First-principles data

SnCoFeMn (space group Pmmm, #47) | GGA-PBEsol | bulk elastic modulus 166 GPa
ScFe2In (space group Fm-3m) | GGA-PBEsol | bulk elastic modulus 5 GPa
Hg2Zn3S4Se (space group R3m) | Stillinger-Weber (force field) | bulk elastic modulus 81 GPa
Ge4MgSSe4 (space group R3m) | MACE-MPA-0 (machine-learned potential) | bulk elastic modulus 29 GPa
Pb3GeS4 (space group R-3m, #166) | PET-MAD-S 1.6 (machine-learned potential) | bulk elastic modulus 58 GPa
BaLaZr2O5 (space group P4/mmm) | GGA-PBEsol | bulk elastic modulus 146 GPa
ordered HgS0.625Te0.375 (space group P3m1, #156) | Stillinger-Weber (force field) | bulk elastic modulus 54 GPa
TaCsOBrF3 (space group P1, #1) | rVV10 | bulk elastic modulus 18 GPa
FeRuSi8 (space group Cmmm) | r2SCAN meta-GGA | bulk elastic modulus 154 GPa
Ag2Pt5Pd (space group P2/m, #10) | GGA-PBEsol | bulk elastic modulus 229 GPa
ordered Hf0.5Ti0.5Ge2 (space group Amm2, #38) | GGA-PBEsol | bulk elastic modulus 120 GPa
TaGaO4 (space group Cmmm, #65) | vdW-DF2 | bulk elastic modulus 172 GPa
Mg2AlGa3O8 (space group Cm) | MACE-MPA-0+D3(BJ) (machine-learned potential) | bulk elastic modulus 195 GPa
Zr3NbC2N2 (space group Cmmm, #65) | GGA-PBEsol | bulk elastic modulus 273 GPa
CuHfSc2 (space group P4/mmm, #123) | BEEF-vdW | bulk elastic modulus 79 GPa
InZr3N (space group Pmmm, #47) | PET-OMAD-S (machine-learned potential) | bulk elastic modulus 113 GPa
Cd4As3P5 (space group P2) | DFT-LDA | bulk elastic modulus 56 GPa
Hg6S5Te (space group P3m1) | GGA-PBEsol | bulk elastic modulus 55 GPa
CuY (space group Pm-3m, #221) | PET-OMAD-S (machine-learned potential) | bulk elastic modulus 72 GPa [experimental value: bulk modulus 70.1 GPa (single crystal, from measured single-crystal elastic constants)]
CoFeMnSi (space group F-43m, #216) | MACE-MPA-0 (machine-learned potential) | bulk elastic modulus 184 GPa
Ti2Au2NiCuZn2 (space group P-4m2) | GGA-PBEsol | bulk elastic modulus 159 GPa
Hf4SbC2As (space group P-6m2, #187) | MACE-MPA-0 (machine-learned potential) | bulk elastic modulus 167 GPa
Ta5Cr (space group P4/mmm) | GGA-PBEsol | bulk elastic modulus 212 GPa
SnPdScMg (space group F-43m, #216) | PET-OMAD-S (machine-learned potential) | bulk elastic modulus 84 GPa